First-principles data

Crystal; Symmetry; expt.; Functional; Result
MnO2; P21/c; MnO2 (P42/mnm): ordered moment = 2.34 μB (for Mn); DFT (r2SCAN); "largest atomic magnetic moment 2.38 μB; magnetic polarization J 0.00 T; energy by which FM order is favored over the best competing order -46 meV per magnetic atom"
LaPtB; I4₁md, tetragonal; -; DFT (r2SCAN); mean atomic volume 19 Å³/atom
K4ZnP2; R-3m; -; HSEsol; net magnetic moment μ 0.0 μB/atom
Pt2CuAl; I4/mmm; -; r²SCAN, harmonic; "lowest Γ-point optical phonon frequency (r2SCAN, negative if imaginary) 97 cm-1; frequency of the top phonon branch at Γ at the r2SCAN level, ignoring LO-TO splitting 281 cm-1; r2SCAN frequency of the softest cell-doubling mode (imaginary shown as negative) 18 cm-1; largest imaginary phonon frequency (r2SCAN, given as negative, 0 if none) 0 cm-1; ω_max (r2SCAN) 319 cm-1; mean vibrational frequency from the r²SCAN functional 167 cm-1"
IrSbSe₂S; Pnma, orthorhombic; -; hybrid DFT (HSE06); calculated minimum direct band gap 1.68 eV
Co₂O₂(SO₄)·3H₂O; Cc, monoclinic; -; r²SCAN+rVV10; formation energy from the elements -1.2 eV atom⁻¹
AgBiTe₂; Fd3̄m, cubic; -; r²SCAN+rVV10; net magnetic moment μ 0.0 μB/atom
Mo2O3; R-3c; -; a test of r²SCAN+U's magnetic order (no splitting calculated); average altermagnetic spin splitting (HSE06) 0.000 eV